Computed values

With r2SCAN, we obtain for Ti4ZrN4 [I4/m] (-3% biaxial strain in the (001) plane) an average volume per atom of 10.7 A^3/atom. With PET-MAD-S 1.6+D3(BJ) (machine-learned potential), we obtain for B$_4$N$_3$P [Cm, monoclinic] a VRH shear modulus G of 257.6 GPa, a Hill Young's modulus E$_H$ of 591.5 GPa, a Poisson's ratio (Voigt–Reuss–Hill average) of 0.148, a Vickers hardness predicted by an empirical model of 38.90 GPa, an aggregate compressional wave velocity V$_P$ of 13.66 km/s and a transverse wave speed c$_T$ in a polycrystalline solid of 8.782 km/s. With LDA, we obtain for strontium disulfide (SrS$_2$) [I4/mcm, tetragonal] an average volume per atom of 22.4 A^3/atom. With PET-OMAD-S (machine-learned potential), we obtain for CdVPd2 [P4/mmm] a compression modulus of 163 GPa. With r2SCAN, we obtain for SrPbHf$_2$S$_5$O [Imm2, orthorhombic] a directional harmonic mean hole mass ⟨1/m$_h$*⟩⁻¹ of 1.272 m_0 and an ω$_{max}$(Γ) of the simulation cell of 593.7 cm-1. Calculations on Ti2NbSi2 [P4/mbm] (-1.5% uniaxial strain along [110]) with r2SCAN yield an average volume per atom of 15.2 A^3/atom. With HISS, we obtain for Mn$_2$GeSe$_4$ [Cmmm, orthorhombic] (remark: not the ground state) a magnetization M of 0.00 Bohr magnetons per atom. With r2SCAN, we obtain for Cd$_4$Mg$_2$STe$_5$ [P3m1, trigonal] an average volume per atom of 32.9 A^3/atom. With r2SCAN, we obtain for Lu$_2$ZrRh [P4/mmm, tetragonal] (constrained to the Hf$_2$ZrRh lattice) a lowest optical phonon frequency at Γ (imaginary shown as negative) of 81.50 cm-1. Calculations on Sc$_3$RuPt$_2$ [P4/mmm, tetragonal] with r2SCAN yield an electron-phonon resistivity at 300 K of 7.9 μΩ·cm. With AM05, we obtain for Ba$_2$HfS$_4$ [I4/mmm, tetragonal] an average volume per atom of 27.1 A^3/atom. Calculations on SnSTe [P6$_3$mc, hexagonal] with r2SCAN+rVV10 yield a lowest optical phonon frequency at Γ (imaginary shown as negative) of 25.07 cm-1. Calculations on Ga$_2$Al$_4$N$_3$As$_3$ [Cm, monoclinic] (under uniaxial strain of +1.6% in the [100] direction) with LDA yield an average volume per atom of 15.8 A^3/atom. Calculations on MgCd$_3$O$_4$ [P$\bar{4}$3m, cubic] with HSE06 yield a computed minimum direct band gap of 1.846 eV. Calculations on Fe$_6$Co$_3$SiGe$_2$ [C2/m, monoclinic] with HSE06 yield a computed band gap of 0.00 eV. With MVS, we obtain for NiGe [P213] (remark: doubtful: the average over energy may be far from the value at the Fermi level itself, and can even change the other way) a DOS within ~0.2 eV of E$_F$ of 0.391 states/eV per atom. Calculations on La$_3$MgN [P4/mmm, tetragonal] (constrained to the La$_3$ZnN lattice) with WC yield a DOS within ~0.2 eV of E$_F$ of 0.747 states/eV per atom. Calculations on BaPtF [R-3m] with B1WC yield a computed band gap of 1.09 eV. With r2SCAN+SOC, we obtain for dimanganese boride (Mn$_2$B) [I4/mcm, tetragonal] a DOS within ~0.2 eV of E$_F$ of 0.780 states/eV per atom. Calculations on GaAl3N4 [P3m1] (+1.5% uniaxial strain along [0001], other dimensions held) with HSE06 yield a computed band gap of 4.53 eV. Experiment gives Al0.75Ga0.25N (alloy, wurtzite, P63mc) a band gap of 5.25 eV (film, 300 K, deep-UV photoluminescence). With LDA, we obtain for Ag2In5Al [I4/mmm] a DOS within ~0.2 eV of E$_F$ of 0.452 states/eV per atom. With PBEsol, we obtain for MnCo2Sn [Fm-3m] (+3% uniaxial strain along [110]) an average volume per atom of 13.0 A^3/atom. In experiments on unstrained MnCo2Sn (Fm-3m), the volume is 13.57 Å³/atom (diffraction). Calculations on BaCa4Cd [P4/mmm] (+3% biaxial strain in the (001) plane) with HSEsol yield a lowest optical phonon frequency at Γ (imaginary shown as negative) of 40.53 cm-1. With HSE06, we obtain for BaNiSn$_3$ [I4mm, tetragonal] ((001) biaxial strain, ε = -2%) a DOS within ~0.2 eV of E$_F$ of 0.289 states/eV per atom, an elastic strain energy of 8.031 meV/atom and a mean biaxial stress (tension positive) of -2.661 GPa.